When CoNiAl (#156) is calculated with DFT (r2SCAN), the near-Fermi-level density of states (DOS, window half-width ≈ 0.2 eV) is 0.810 states/eV per atom, the spin polarisation near the Fermi level is -54.53 % and the maximum site-projected spin moment is 2.046 Bohr magnetons.
We ran DFT (r2SCAN) on Sc₂ZrTaN₄ (#10) and found that its near-Fermi-level density of states (DOS, window half-width ≈ 0.2 eV) is 0.274 states/eV per atom.
We ran DFT (PBEsol) on ordered Ta₀.₅Nb₀.₅Si (#166) and found that its near-Fermi-level density of states (DOS, window half-width ≈ 0.2 eV) is 0.630 states/eV per atom and its Fermi-surface average of vF is 5.039 10⁵ m/s.
When NiAs-type NbS (-2.25% uniaxial strain along [11-20]) is calculated with optB88-vdW, the near-Fermi-level density of states (DOS, window half-width ≈ 0.2 eV) is 0.694 states/eV per atom, the Fermi-surface average of vF is 5.037 10⁵ m/s, the elastic strain energy is 3.984 meV per atom and the uniaxial normal stress (compression negative) is -3.878 GPa.
When Gd₃S₂F₄ (#139) (-3% uniaxial strain along [001]) is calculated with DFT (r2SCAN) (remark: doubtful: the average over energy may be far from the value at the Fermi level itself, and can even change the other way), the near-Fermi-level density of states (DOS, window half-width ≈ 0.2 eV) is 1.229 states/eV per atom.
We ran r2SCAN+rVV10 on YZrN2 (P4/mmm) and found that its near-Fermi-level density of states (DOS, window half-width ≈ 0.2 eV) is 0.222 states/eV per atom and its Fermi-surface average of vF is 9.042 10⁵ m/s.
When NbHf₂Se₂Te₄ (#156) (on the lattice of NbMo2Se2Te4) is calculated with rVV10, the near-Fermi-level density of states (DOS, window half-width ≈ 0.2 eV) is 0.879 states/eV per atom.
We ran DFT (PBEsol) on Ba₂CuO₃ (#71) (-1.2% uniaxial strain along [010]) and found that its near-Fermi-level density of states (DOS, window half-width ≈ 0.2 eV) is 0.117 states/eV per atom, its elastic strain energy is 1.024 meV per atom and its uniaxial normal stress (compression negative) is -1.522 GPa.
When Ti₆MgS₂ (#189) is calculated with DFT (r2SCAN), the near-Fermi-level density of states (DOS, window half-width ≈ 0.2 eV) is 0.456 states/eV per atom.
When Ru4CoAu4 (I4/mmm) is calculated with DFT (PBEsol), the near-Fermi-level density of states (DOS, window half-width ≈ 0.2 eV) is 1.230 states/eV per atom, the spin polarisation near the Fermi level is -29.26 % and the maximum site-projected spin moment is 1.940 Bohr magnetons.
When Nb2Cu (P63/mmc) is calculated with optPBE-vdW, the near-Fermi-level density of states (DOS, window half-width ≈ 0.2 eV) is 0.942 states/eV per atom.
When ordered LaMg₂.₅Zn₁.₅ (#5) (on the lattice of La2Zn3Ag5) is calculated with DFT (PBEsol), the near-Fermi-level density of states (DOS, window half-width ≈ 0.2 eV) is 0.681 states/eV per atom.
In experiments on Fe3Ge (P63/mmc), the ordered moment is 2 μB (hexagonal kagome, Mn3Sn type, for Fe). When D019 Fe3Ge (P63/mmc) is calculated with PBEsol+SOC, the near-Fermi-level density of states (DOS, window half-width ≈ 0.2 eV) is 0.655 states/eV per atom, the maximum site-projected spin moment is 2.192 Bohr magnetons and the magnitude of the largest atomic orbital magnetic moment is 0.056 Bohr magnetons.
We ran hybrid DFT (HSE06) on Sc6MgZnO2 (Fm-3m) and found that its near-Fermi-level density of states (DOS, window half-width ≈ 0.2 eV) is 0.411 states/eV per atom.
We ran DFT (PBEsol) on Lu₃Si₇ (#65) and found that its near-Fermi-level density of states (DOS, window half-width ≈ 0.2 eV) is 0.236 states/eV per atom, its polycrystalline shear modulus in the Voigt-Reuss-Hill approximation is 66.02 GPa, its Young's modulus (Voigt–Reuss–Hill average) is 160.9 GPa, its polycrystalline Poisson's ratio ν (Hill average) is 0.218, its longitudinal sound velocity vl (polycrystalline) is 5.095 km/s and its transverse acoustic velocity vT in polycrystalline form is 3.058 km/s.
When NbPd₇ (#225) (at 3 GPa) is calculated with DFT (PBEsol), the near-Fermi-level density of states (DOS, window half-width ≈ 0.2 eV) is 0.811 states/eV per atom, the polycrystalline shear modulus in the Voigt-Reuss-Hill approximation is 86.11 GPa, the Young's modulus (Voigt–Reuss–Hill average) is 229.8 GPa, the elastic stiffness constant C11 is 300.5 GPa, the elastic stiffness constant C12 is 197.2 GPa and the elastic stiffness constant C44 is 121.2 GPa.